[LDA] Zr3S4Se2 [P-3m1], neutral vacant Zr site (Va_Zr) (next to 6 S), 36-atom cell (remark: doubtful: the moment doesn't fit the electron count, so bands are partly filled on this k-mesh): calculated occupied-unoccupied gap = 0.000 eV
[GFN1-xTB (tight binding)] ordered Si0.5Ge0.5 [R3], substitutional Sb on the Ge site (Sb_Ge) (next to 2 Ge and 2 Si), 1 in 16: calculated occupied-unoccupied gap = 0.000 eV
[N12-SX] hexagonal BaTiO3 [P63/mmc], As substituting for O (site 1 of 2), 1 in 18: calculated occupied-unoccupied gap = 0.000 eV
[PBEsol] Sc3In2AlN6 [P2/m], substitutional Pb on the In site (Pb_In), 1 in 4: calculated occupied-unoccupied gap = 0.000 eV
[LDA] 1T-HfSe2: calculated occupied-unoccupied gap = 0.000 eV, calculated largest gap near E_F = 0.299 eV [measured: band gap 1.13 eV (1T octahedral layered)]
[LDA] 2H-WSe2 [P63/mmc], Ir substituting for W, 1 in 8: calculated occupied-unoccupied gap = 0.000 eV
[PBEsol] Ti23PbAl8O4 [P4mm]: calculated occupied-unoccupied gap = 0.000 eV
[DD-r²SCANH] CaFeTaO5 [C2/c], neutral Fe on the Ca site (Fe_Ca), 32-atom cell: calculated occupied-unoccupied gap = 1.986 eV, net μ_spin per cell = 4 Bohr magnetons, largest on-site spin moment = 4.140 Bohr magnetons
[PBEsol] Cu2CdSiS4 [Pmn21], Nb substituting for Si, 1 in 4: calculated occupied-unoccupied gap = 0.110 eV
[r²SCAN] kesterite Cu2ZnSnSe4, substitutional Sb on the Cu site (Sb_Cu) (site 1 of 2), 1 in 8: calculated occupied-unoccupied gap = 0.000 eV
[HSE06] MoZnInF6 [P312], neutral In self-interstitial (In_i), 27-atom cell (remark: doubtful: the k-mesh, or the interpolation on it, may be too coarse): calculated occupied-unoccupied gap = 0.000 eV
[HSE06] ordered AlP0.25As0.25Sb0.5 [R3m], neutral Al on the Sb site (Al_Sb) (site 2 of 2), 32-atom cell: calculated occupied-unoccupied gap = 0.000 eV
[r²SCAN] RbSnBi [P6_3mc], substitutional Al on the Sn site (Al_Sn), 1 in 8 (remark: doubtful: the moment doesn't fit the electron count, so bands are partly filled on this k-mesh): calculated occupied-unoccupied gap = 0.000 eV
[HSE06] Cd3Zn4O7 [Cm], neutral vacant Cd site (Va_Cd) (site 1 of 3), 28-atom cell: calculated occupied-unoccupied gap = 0.543 eV, net μ_spin per cell = 2 Bohr magnetons, largest on-site spin moment = 0.734 Bohr magnetons
[HSE06] LiAc2FeO6 [Fm-3m], neutral Li on the Fe site (Li_Fe), 40-atom cell (remark: not the ground state): calculated occupied-unoccupied gap = 0.928 eV, net μ_spin per cell = 13 Bohr magnetons, largest on-site spin moment = 2.784 Bohr magnetons
[r²SCAN+rVV10] tetragonal spinel GeCu2O4, substitutional P on the O site (P_O), 1 in 16 (remark: doubtful: the moment doesn't fit the electron count, so bands are partly filled on this k-mesh): calculated occupied-unoccupied gap = 0.000 eV
[HSE06] Pb4Sn3S7 [R3m], substitutional Bi on the Pb site (Bi_Pb) (site 2 of 4), 25% Bi: calculated occupied-unoccupied gap = 0.000 eV
[r²SCAN] orthorhombic CsMnO4 [Pnma], substitutional Fe on the Mn site (Fe_Mn), 1 in 4: calculated occupied-unoccupied gap = 0.237 eV
[PBEsol] HfNiSi [R-3m]: calculated occupied-unoccupied gap = 0.056 eV
[HSE06] In3Ga3N5As [P3m1], substitutional P on the N site (P_N) (site 2 of 5), 1 in 20: calculated occupied-unoccupied gap = 0.000 eV
[N12] InGa5AlSb7 [Cm], neutral Sb vacancy (site 7 of 7), 28-atom cell: calculated occupied-unoccupied gap = 0.000 eV
[optB86b-vdW] ordered HfS1.5Se0.5 [P3m1], substitutional As on the S site (As_S) (site 1 of 6), 16.7% As: calculated occupied-unoccupied gap = 0.000 eV
[GW (G0W0@r²SCAN)] Li2PdBr6 [P-31m], neutral Li on the Br site (Li_Br), 27-atom cell: calculated occupied-unoccupied gap = 1.715 eV
[HSE06] K2Ag2TiSe4 [C222], neutral Ti-on-Ag antisite (site 2 of 2), 36-atom cell: calculated occupied-unoccupied gap = 1.749 eV, net μ_spin per cell = 1 Bohr magnetons, largest on-site spin moment = 0.652 Bohr magnetons
[PBEsol] C40 CrSi2, substitutional Hf on the Cr site (Hf_Cr), 1 in 9: calculated occupied-unoccupied gap = 0.000 eV
[HSE06] Hg3S2Se [Cc]: calculated occupied-unoccupied gap = 0.179 eV
[r²SCAN] ordered In0.125Ga0.625Al0.25N [P3m1], neutral Cu interstitial (Cu_i), 48-atom cell: calculated occupied-unoccupied gap = 0.000 eV
[BEEF-vdW] Sn2GeS3Se3 [P3m1]: calculated occupied-unoccupied gap = 0.179 eV
[HSE06] NaBaIrH6 [F-43m], substitutional Ni on the Ir site (Ni_Ir), 1 in 4: calculated occupied-unoccupied gap = 0.000 eV
[LDA] phenacite-type Ge3N4, substitutional P on the N site (P_N) (site 2 of 2), 1 in 24: calculated occupied-unoccupied gap = 0.767 eV
[HSE12] In5Al2PAs6 [Imm2], neutral As self-interstitial (As_i), 28-atom cell: calculated occupied-unoccupied gap = 0.000 eV, largest on-site spin moment = 0.255 Bohr magnetons
[PBEsol] Cu2CdGeS2Te2 [C2], substitutional Zn on the Cd site (Zn_Cd), 1 in 4: calculated occupied-unoccupied gap = 0.100 eV